DFT results

Mg-Ni-Sn compound MgNi5Sn [P4/mmm], on the lattice of MgPd5Sn by DFT (PBEsol) -> transverse speed of sound in a polycrystal 1.921 km/s, elastic Debye temperature 249.1 K
1T-PtS2, +2.25% shear strain between [11-20] and [0001] by HSE06+D3 (remark: doubtful) -> mean electron effective mass 0.32 m_e
C14H30Cl2N4O8 [P1], at 4 GPa by M05-2X -> theoretical smallest direct gap 9.095 eV
Gd-Co-Pb compound GdCoPb5 [P4/mmm], +2% biaxial strain in the (001) plane by DFT (r2SCAN) -> density of states within about 0.2 eV of the Fermi level 0.522 states/eV per atom, spin polarisation near the Fermi level -26.60 %, largest spin moment on one atom 7.144 μB, energy relative to the unstrained cell 3.659 meV/atom, mean in-plane stress, positive in tension 1.119 GPa
C2CdN2Se2 [P21/c] by rVV10 -> volume 20.5 Å³/atom
Fe-Ag-Ga compound Fe2AgGa3 [P4/mmm] by MACE-MPA-0 (machine-learned potential) (remark: doubtful: it relaxed to a cell whose proportions differ from the given one's by over 8%) -> volume 13.9 Å³/atom
cesium tin bismuth bromide CsSnBiBr6 [P-31m] by DFT (r2SCAN) -> energy relative to the P312 order 62.01 meV/atom
Mg-Y-Co compound Mg3Y2Co2 [C2/m], +4.5% biaxial strain in the (010) plane by vdW-DF-C09 -> density of states within about 0.2 eV of the Fermi level 0.824 states/eV per atom
Pt3CuNi4 [Pmm2] by DFT (PBEsol) -> lowest optical phonon at the zone centre (negative if imaginary) 48.78 cm⁻¹
tantalum selenide Ta5Se4 [I4/m] by TM (remark: doubtful: it includes the strain energy of another functional's geometry) -> formation energy -0.55 eV/atom
Co-Mn compound CoMn [Pnma] by hybrid DFT (HSE06) -> density of states within about 0.2 eV of the Fermi level 0.617 states/eV per atom
Ge3Si [Imm2] by HSEsol -> theoretical band gap 0.64 eV
L21 Ni2CuSn by r2SCAN+SOC -> volume 12.9 Å³/atom; vs expt.: volume = 13.05 Å³/atom (diffraction)
InGaSe2 [P3m1] by HSE06+D3 -> volume 27.4 Å³/atom
FeB [Cmcm] by DFT (PBEsol) -> net magnetic moment 0.56 μB/atom; vs expt.: FeB (Pnma): saturation moment per atom = 0.56 μB (extrapolated to 0 K)
SrCaCuO2F2 [Cmcm], on the lattice of SrPbCuO2F2 by DFT (r2SCAN) -> mean distance to the nearest neighbour 2.261 Å, mean distance from the Ca site to its 8 nearest neighbours 2.555 Å
tantalum carbide TaC [P6_3/mmc], started as wurtzite by DFT (PBEsol) -> formation energy -0.45 eV/atom; vs expt.: TaC (Fm-3m): formation enthalpy = -34 kcal/mol, or -0.737 eV/atom (298 K)
Ce-Pt compound CePt [Cmcm] by PET-OMat-S (machine-learned potential) -> volume 23.6 Å³/atom; vs expt.: volume = 23.78 Å³/atom (diffraction)
WSSe [Pm] by r2SCAN+D3(BJ) -> lattice constant a 5.595 Å, lattice constant b 3.233 Å, lattice constant c 12.79 Å, density 8.469 g/cm³, mean distance to the nearest neighbour 2.446 Å, β of the conventional cell 90.43 °
W2GaC [P63/mmc] by PET-OMAD-S (machine-learned potential) -> lowest optical phonon at the zone centre (negative if imaginary) 55.33 cm⁻¹
YGG (Y3Ga5O12) by DFT (PBEsol) -> shear modulus (Hill average) 84.30 GPa, Young's modulus (Hill average) 216.9 GPa, elastic constant C11 274.3 GPa, elastic constant C12 116.7 GPa, elastic constant C44 88.19 GPa; vs expt.: shear modulus = 92 GPa (garnet, single crystal, average from measured elastic constants, Brillouin scattering), Young's modulus = 235 GPa (garnet, single crystal, average from measured elastic constants, Brillouin scattering), C11 = 290.3 GPa (ultrasonic velocities), C12 = 116 GPa (single crystal), C44 = 95.52 GPa (garnet, single crystal)
gadolinium titanium oxide Gd3TiO [P-4m2] by DFT (r2SCAN) -> density of states within about 0.4 eV of the Fermi level 0.926 states/eV per atom, spin polarisation near the Fermi level 5.06 %, largest spin moment on one atom 7.159 μB
Sr4Zr4O11 [Amm2] by MACE-MPA-0 (machine-learned potential) -> formation energy -3.23 eV/atom
lanthanum iridium cobalt oxide LaIrCoO6 [P312], at 8 GPa by GAM -> net magnetic moment 0.33 μB/atom
cadmium mercury telluride CdHg3Te4 [Pmn2_1] by M06-SX -> theoretical band gap 0.46 eV
La-Pb compound LaPb [Pm-3m] by DFT (PBEsol) -> formation energy -0.54 eV/atom
TaSSe, 2D sheet by DFT (PBEsol) (remark: doubtful) -> work function 5.75 eV
Ni2SSe [P-4m2] by WC -> density of states within about 0.4 eV of the Fermi level 0.806 states/eV per atom
lanthanum niobium boride LaNbB4 [P6/mmm] by PET-OMat-S (machine-learned potential) (remark: without LO-TO splitting) -> highest zone-center phonon frequency 751 cm-1
magnesium silver molybdenum selenide MgAg2MoSe4 [I-4] by HSE12s (remark: not the ground state) -> lowest optical phonon at the zone centre (negative if imaginary) 31.55 cm⁻¹
magnesium lead tin telluride MgPbSnTe3 [P3m1], +3% uniaxial strain along [0001] by rSCAN (remark: doubtful: the gap is so narrow that the bands may be crossed or inverted) -> theoretical band gap 0.07 eV
InSn3 [I-42d] by MACE-MPA-0 (machine-learned potential) -> shear modulus (Hill average) 7.96 GPa, Young's modulus (Hill average) 22.38 GPa, elastic constant C11 56.34 GPa, elastic constant C12 35.98 GPa, elastic constant C13 24.15 GPa, elastic constant C33 71.59 GPa